HSE06 gives Ta3MgBa3KN8 (space group P21/c) a calculated direct band gap of 3.30 eV and a calculated SOC-corrected band gap of 3.30 eV.
HSE06 gives RhAlBr2Cl4 (space group C2/c) a calculated direct band gap of 3.29 eV and a calculated SOC-corrected band gap of 3.16 eV.
r2SCAN predicts that Ti2MnO4 (space group Pnnm) has a calculated direct band gap of 0.18 eV.
HSE06 predicts that Sr2WO6 (space group P21/c) has a calculated direct band gap of 4.59 eV, a calculated SOC-corrected band gap of 4.58 eV, a volumetric mass density of 5.13 g/cm3 and an energy relative to competing phases of 59 meV atom⁻¹.
HSE06 predicts that Tb7Ag7LiRb13Cl42 (space group R3) (remark: 4f levels left out) has a calculated direct band gap of 5.25 eV.
HSE06 gives RbKTiO2(O2) (space group Cc) a calculated direct band gap of 5.00 eV, a calculated SOC-corrected band gap of 4.94 eV, a volumetric mass density of 3.58 g/cm3 and an energy relative to competing phases of 40 meV atom⁻¹.
HSE06 predicts that SnCs2TeSe2 (space group C2/m) has a calculated direct band gap of 2.51 eV.
As measured, SrIn2O4 (Pnma) has a band gap of 3.67 eV (orthorhombic, powder, diffuse reflectance) and a band gap of 3.8 eV (orthorhombic, powder, UV-vis diffuse reflectance). HSE06 predicts that SrIn2O4 (strontium indate) (space group Pnma) has a calculated direct band gap of 3.57 eV, a calculated SOC-corrected band gap of 3.51 eV, a volumetric mass density of 6.83 g/cm3 and an energy relative to competing phases of -46 meV atom⁻¹.
HSE06 predicts that PbCeGe2O8 (space group I-4) has a calculated direct band gap of 2.28 eV.
r2SCAN predicts that Cu2La2SrO6 (space group I4/mmm) has a calculated direct band gap of 1.06 eV.
In the lab, GaInP2 (alloy, F-43m) shows a band gap of 1.9 eV (295 K). HSE06 gives GaInP2 (space group Pmc21) a calculated direct band gap of 1.81 eV, a volumetric mass density of 4.46 g/cm3 and an energy relative to competing phases of 25 meV atom⁻¹.
Experimentally, Mn2O3 (ζ, perovskite, P-1) has a band gap of 0.45 eV (direct). HSE06 predicts that Mn2O3 (manganese(III) oxide) (space group R-3) has a calculated direct band gap of 2.14 eV.